| crystal | symmetry | system | method | remark | result | expt. |
|---|---|---|---|---|---|---|
| EuCuO2(01-12) surface | R-3m, rhombohedral | - | r²SCAN | - | surface energy per unit area 0.64 J/m2 | - |
| Hf2Co3Al | P-3m1 | - | r²SCAN | - | E_form -0.49 eV atom⁻¹ | - |
| ScAlSe3 | Cmc21 | no spin | r2SCAN+rVV10 | - | E_form -1.48 eV atom⁻¹ | - |
| Nb2Fe | Pmmm | - | r²SCAN | - | net magnetization 0.38 μ_B/atom | - |
| B19 VPt | - | - | r²SCAN | - | atomic volume 14.3 Å³ per atom | VPt (P4/mmm): volume = 14.08 Å³/atom (diffraction) |
| Ba8CeSnIr4O24 | R-3m, rhombohedral | - | r²SCAN | - | E_form -2.19 eV atom⁻¹ | - |
| Ni2ScRuO6 | R3, rhombohedral | - | r2SCAN+U | with a gain too small to trust | spin rotation per unit length along the spiral propagation direction 117 ° per nm; pitch length of the magnetic spiral 31 angstrom; deviation from collinearity of the nearest mutually rotated spins in the spin spiral 51 deg | - |
| LaRhAuZn | Pmma, orthorhombic | - | r2SCAN+rVV10 | - | calculated band-gap energy 0.00 eV | - |
| AcBiOTeS | P4/nmm, tetragonal | - | HSE06 | - | calculated smallest direct band-gap energy E_g,dir 0.90 eV | - |
| CsRbRuO4 | Pnma, orthorhombic | - | r²SCAN | - | calculated band-gap energy 1.17 eV | - |
| NaSr2Mn2As3 | Cmcm, orthorhombic | - | r²SCAN | - | net magnetization 0.00 μ_B/atom | - |
| Ca3AlAs3 | Cmce, orthorhombic | - | r²SCAN | - | modulus of rigidity (G) 27 GPa; Young modulus 69 GPa | - |
| CoAl3O6 | R3, rhombohedral | - | the RPA on the volume (on r2SCAN's orbitals) | - | equilibrium volume V_0 within the random phase approximation (RPA) 8.63 Å³ per atom | - |
| chalcopyrite CdGeP2 | - | light: lamp, lifetime: 1, gap: HSE06, bands: semilocal | AMSET (on r2SCAN's bands) | - | electron mobility μ_n in the solar cell 2412.1 cm² V⁻¹ s⁻¹; hole mobility μ_p in the solar cell 405.1 cm² V⁻¹ s⁻¹ | - |
| ZnAlPO | P1, triclinic | - | r2SCAN+rVV10 | - | atomic volume 15.2 Å³ per atom | - |
| Nb3CoC3 | P4/mmm | - | r²SCAN | - | maximum local magnetic moment 1.12 Bohr magnetons; spontaneous magnetization 0.16 T; Fermi-level spin polarization magnitude 18 %; energy of the lowest non-ferromagnetic order relative to the ferromagnetic state 10.6 meV per magnetic atom | - |
| GeAs2Se5 | P2_1/c, monoclinic | - | r2SCAN+rVV10 | - | ρ_calc 4.95 g/cm3; energy above the convex hull of competing phases 15 meV/atom; cohesive energy 3.15 eV atom⁻¹ | - |
| LaMn2B6(301) surface | Immm, orthorhombic | - | r²SCAN | - | surface energy per unit area 2.22 J/m2 | - |
| Hf3In2Ga | P4/mmm | - | r²SCAN | - | atomic volume 20.2 Å³ per atom | - |
| LiMnFeO3 | Cm, monoclinic | - | r2SCAN+U | - | maximum local magnetic moment 3.86 Bohr magnetons; spontaneous magnetization 0.00 T; energy of the lowest non-ferromagnetic order relative to the ferromagnetic state -246.7 meV per magnetic atom | - |
| YAu3O6 | I4_1/a, tetragonal | - | r²SCAN | - | atomic volume 13.6 Å³ per atom | - |
| Y3MnO6 | C2/m | - | r2SCAN+U | - | E_form -3.41 eV atom⁻¹ | - |
| Mn5Si2B | I4/mcm, tetragonal | - | r²SCAN | - | E_form -0.29 eV atom⁻¹ | - |
| BaCoPtO4 | P-1, triclinic | - | r2SCAN+U | - | ρ_calc 7.71 g/cm3; energy above the convex hull of competing phases 63 meV/atom | - |
| Sc2IrO6 | P-31m, trigonal | - | r²SCAN | - | compression modulus 211 GPa | - |
| Pd15P2(10-14) surface | R-3, rhombohedral | - | r²SCAN | - | surface energy per unit area 1.50 J/m2 | - |
| Ag2Be2SnS5 | P2_1, monoclinic | - | r2SCAN+rVV10 | - | ρ_calc 4.26 g/cm3; energy above the convex hull of competing phases 85 meV/atom; cohesive energy 3.91 eV atom⁻¹ | - |
| Sr3ZrO5 | P2_1, monoclinic | - | r²SCAN | - | ρ_calc 4.86 g/cm3; energy above the convex hull of competing phases 82 meV/atom; cohesive energy 6.05 eV atom⁻¹ | - |
| FeSc4Br4F | P4_2/nnm, tetragonal | - | r2SCAN+U | - | E_form -1.57 eV atom⁻¹ | - |
| FeRu3(20-21) surface | P6_3/mmc, hexagonal | - | r²SCAN | - | surface energy per unit area 2.77 J/m2 | - |
| MnBe3 | I4/mmm, tetragonal | double counting: fixed, bands: pbesol, kelvin: 300 | PBEsol+DMFT at 300 K with a fixed double counting | - | minimum of the magnetic-ion character at the VBM and at the CBM (DMFT, 0 if gapless or if the gap is set by a wide band) 0.00 % | - |
| MnGaPo2 | P2_1/m, monoclinic | - | r²SCAN | - | ρ_calc 6.62 g/cm3; energy above the convex hull of competing phases 23 meV/atom; cohesive energy 2.88 eV atom⁻¹; Fermi-level density of states 0.04 per eV per atom | - |